Si, (110) facet, 7.7 Å film, hydrogen-capped by HSE06@PBE → theoretical electronic band gap 1.86 eV [measured: bulk Si (cubic, Fd-3m): band gap 1.11 eV]
hexagonal MoTe2, 2D form, 2 layers by DFT-LDA → electron effective mass 0.50 m_0
rhombohedral Ni7ZrHf3Ge6 (#166) by SevenNet-l3i5 (machine-learned potential) → modulus of rigidity (Hill average) 58.82 GPa, modulus of elasticity (Hill average) 157.8 GPa, highest Gamma-point phonon wavenumber of the calculated cell 257.8 cm-1, energy relative to the composition-weighted average of Hf4Ni7Ge6 and Zr4Ni7Ge6 in their Im-3m forms -0.713 meV atom⁻¹
monoclinic Hg3Cd2Se2Te3 (#8), (010) facet, 4.6 Å film by HSEsol → theoretical electronic band gap 2.20 eV
Ta3Nb (Fm-3m) by GGA-PBE → density of states within about 0.4 eV of the Fermi energy 1.349 states/eV per atom, highest Gamma-point phonon wavenumber of the calculated cell 183.1 cm-1, mixing energy relative to Nb and Ta in the Im-3m structure 0.503 meV atom⁻¹
LiAlO2 (P41212), (001) surface, 4.7 Å film by HSE → theoretical minimum direct band gap 5.028 eV
CuAl2, (101)-oriented slab, about 10 Å thick by r²SCAN → theoretical electronic band gap 0.00 eV
ScAlN2 (Pna21), (010) surface, 10.3 Å film by DFT-LDA → theoretical minimum direct band gap 2.704 eV
trigonal MoWS3Se (#156) by GGA-PBE → theoretical largest eigenvalue gap in the neighborhood of the Fermi level 0.749 eV, theoretical E_gap (HOMO-LUMO) 0.749 eV
monoclinic AlGaInAs3 (#8), (010) facet, 6.2 Å film by GGA-PBE → theoretical electronic band gap 0.46 eV
orthorhombic Ni2Pt3PdCo2 (#38) by rVV10 → density of states within about 0.4 eV of the Fermi energy 1.290 states/eV per atom, spin polarization near the Fermi level -49.43 %, maximum atom-resolved spin moment 1.863 μ_B
rutile TiO2 (#136), (110) facet, 16.2 Å film by PW91 → VBM depth below vacuum 7.30 eV [measured: ionisation energy 8.2 eV ((110) face)]
cubic SnAl3Ni4 (#229), neutral Sn monovacancy, 32-atom cell by LAK → density of states within about 0.4 eV of the Fermi energy 0.461 states/eV per atom
NbWS2Se2 (Cm), sheet, 3 layers by PBE+D3(BJ) → density of states within about 0.2 eV of the Fermi energy 0.537 states/eV per atom
monoclinic Ag2As2S3Te3 (#8) by GGA-PBEsol → theoretical electronic band gap 0.00 eV
orthorhombic BiLiCl2Br2 (#65), neutral Li monovacancy, 24-atom cell, from the pure elements by revPBE+D3(BJ) (remark: doubtful) → energy of formation 4.33 eV
monoclinic SnVS4 (#10) by PBE+D3(BJ) (remark: doubtful: the cell's symmetry or starting geometry may have kept it from a lower structure) → density of states within about 0.2 eV of the Fermi energy 0.446 states/eV per atom, spin polarization near the Fermi level 58.83 %
D022 VAl3 (I4/mmm), (100) surface, 7.5 Å film by GGA-PBEsol → workfunction 4.52 eV
orthorhombic NiPtFe2 (#47), (110) facet, 8.5 Å film by WC (remark: doubtful: it includes the strain energy of another functional's geometry) → surface energy σ 2.20 J/m2
4H hexagonal Ag by GGA-PBE → volume 17.8 A^3/atom [measured: volume 18.04 Å³/atom (diffraction)]
lonsdaleite (C) (P63/mmc) by GGA-PBE → volume 5.7 A^3/atom [measured: volume 5.56 Å³/atom (diffraction)]
Ga6AsN5 (P31m), Pb substituting for Ga (site 2 of 3), 1 in 18 by GGA-PBE (remark: doubtful) → net spin magnetisation per cell 0.926 μ_B
trigonal Y2H6P3F3 (#150), neutral H monovacancy, 42-atom cell by GGA-PBE → average outward displacement of the defect's nearest neighbors 0.141 angstrom, maximum change in position of a host atom 0.468 angstrom
trigonal VSe2 (#164), Sb atom occupying a Se lattice site, under +1.5% of biaxial strain in the (0001) plane, 1 in 16 by PBE+D3(BJ) → length of lattice vector a 3.342 angstrom, unit-cell edge length c 5.896 angstrom, average bond length at the dopant site (3 nearest neighbors) 2.741 angstrom, ΔV_atom/V_atom -0.320 %
T2-Al2MgC2, neutral Al monovacancy, 30-atom cell by HSE (remark: doubtful: the moment doesn't fit the electron count, so bands are partly filled on this k-mesh) → theoretical largest eigenvalue gap in the neighborhood of the Fermi level 2.127 eV, theoretical E_gap (HOMO-LUMO) 0.000 eV, net spin magnetisation per cell 1.5 μ_B, maximum atom-resolved spin moment 0.223 μ_B
θ-Ga2Cu, neutral native Ga interstitial, 24-atom cell by GGA-PBE → density of states within about 0.4 eV of the Fermi energy 0.267 states/eV per atom
orthorhombic NiCoSi2 (#26), (010) facet, 23.0 Å film by rev-vdW-DF2 (remark: doubtful: it includes the strain energy of another functional's geometry) → surface energy σ 3.26 J/m2
orthorhombic Ga2Tl2SeTeS2 (#28) by GGA-PBE → electron effective mass 0.32 m_0
LiF, neutral native F interstitial, 32-atom cell, Li-rich by r²SCAN → energy of formation 8.42 eV
rhombohedral TiZrN2 (#166), Mo atom occupying a Ti lattice site, 1 in 7 by GGA-PBE → density of states within about 0.4 eV of the Fermi energy 0.416 states/eV per atom
hexagonal CoSe (#194), (11-20) facet, 8.9 Å film by GGA-PBE (remark: doubtful: it includes the strain energy of another functional's geometry) → surface energy σ 0.41 J/m2
trigonal Al3Ga2InP6 (#157) by GGA-PBE → volume 21.7 A^3/atom